Calculated properties

* CaLaPtSi (space group Pm): AM05 near-Fermi-level density of states (DOS, window half-width ≈ 0.4 eV) 0.716 states/eV per atom
* Ba3CaRu2O9 (space group P6_3/mmc, no. 194), oxygen-site fluorine (next to 1 Ru), 1 in 18: SevenNet-0 (machine-learned potential) (remark: not the ground state) ΔE_sub -1.67 eV
* Y2Ge5 (space group Pmmn, no. 59), (1 0 0) face, 9.7 Å film: HSE near-Fermi-level density of states (DOS, window half-width ≈ 0.2 eV) 0.354 states/eV per atom
* Bi2Se3 (space group P-1), neutral Cu interstitial, 30-atom cell, Bi-rich: r²SCAN E_form 0.96 eV
* ordered GaP0.5As0.5 (space group Pmc2_1, no. 26): GGA-PBEsol formation enthalpy -0.34 eV per atom
* Ag2HgSiSeTe3 (space group Cm, no. 8), (0 1 0) face, 13.1 Å film: PET-OMat-S (machine-learned potential) surface energy 0.24 J/m^2
* In6Ga3BP4As6 (space group C2, no. 5): HSE calculated electronic band gap 0.95 eV
* YLu3Sc4In4O2 (space group Amm2): r²SCAN near-Fermi-level density of states (DOS, window half-width ≈ 0.4 eV) 0.433 states/eV per atom, ΔH_mix relative to Y2Sc2In2O (I4/mmm) and Lu2Sc2In2O (I4/mmm) 1.146 meV atom⁻¹
* CuIrS2 (space group C2/m, no. 12), (1 0 0) face, 5.8 Å film: HSE (remark: doubtful: the cells may differ in a second way, such as a distortion that only some of them made, so their differences needn't come from the stated change) calculated electronic band gap 1.66 eV
* Sc6BiSb3Te2 (space group C2, no. 5): r²SCAN crystal density 5.888 g/cm3, mean nearest-neighbor separation 2.921 Å, lattice parameter a 7.244 Å, lattice constant b 12.55 Å, lattice parameter c 7.237 Å, β (conventional cell) 109.5 deg
* Al2GaPAs2 (space group Imm2, no. 44), (0 1 0) face, 17.8 Å film: HSE06@PBE E_vac − E_CBM 3.97 eV
* ordered CaFeO2Br0.5Cl0.5 (space group Cm, no. 8): CHGNet 0.3.0 (machine-learned potential) atomic volume 17.4 Å³/atom
* ordered Cd0.75Zn0.25S (space group Amm2, no. 38), neutral sulfur vacancy defect (next to 2 Cd and 2 Zn), 32-atom cell: r2SCAN+SOC calculated largest eigenvalue gap in the neighborhood of the Fermi level 1.461 eV, calculated energy gap between occupied and unoccupied states 1.461 eV
* ordered SnSe1.5Te0.5 (space group Pmn2_1, no. 31), 2D sheet, 1 layer: HSE06+D3(BJ) (remark: doubtful) E_vac − E_CBM 5.06 eV
* In4N3As (space group P3m1), (11-20) surface, 3.7 Å film: PET-OMat-S (machine-learned potential) surface energy 0.51 J/m^2
* Rb2CrCl4 (space group I4/mmm), (001) surface, 7.9 Å film: TM (remark: doubtful: it includes the strain energy of another functional's geometry) surface energy 0.12 J/m^2
* ZrCoGe (space group P4/nmm, no. 129), (1 0 0) face, 3.8 Å film: MACE-MPA-0 (machine-learned potential) surface energy 1.96 J/m^2
* FrCuO (space group Cmcm, no. 63), (1 0 0) face, 6.1 Å film: r²SCAN E_vac − E_CBM 0.98 eV
* Cu2ZnSnSe4 (space group C2): r²SCAN atomic volume 23.1 Å³/atom; vs experiment: Cu2ZnSnSe4 (I-42m): volume = 22.93 Å³/atom (diffraction)
* wurtz-stannite Cu2CdSiSe4, silicon-site zinc, 1 in 4: r²SCAN lattice parameter a 8.010 Å, lattice constant b 6.839 Å, lattice parameter c 6.592 Å, doped-site bond distance d_avg, averaged over the 4 nearest neighbours 2.419 Å, ΔV_atom/V_atom 0.712 %
* Sc4BiAs2 (space group P2_1/m, no. 11), bismuth-site lead, 1 in 4: optB88-vdW (remark: doubtful: it includes the strain energy of another functional's geometry) ΔE_sub 0.60 eV
* TiNb3Ga2, (010) thin film, about 13 Å thick (on the ordered crystal's own axes), with Zn for the outermost Ga: HSE calculated electronic band gap 0.00 eV
* Mg11YCu (space group C2/m), neutral Cu-on-Mg antisite (next to 1 Cu, 12 Mg and 1 Y), 52-atom cell: MS-PBEl near-Fermi-level density of states (DOS, window half-width ≈ 0.4 eV) 0.486 states/eV per atom
* CdHg2S3 (space group Imm2, no. 44), (0 1 0) face, 12.4 Å film: r2SCAN+rVV10 E_vac − E_CBM 5.03 eV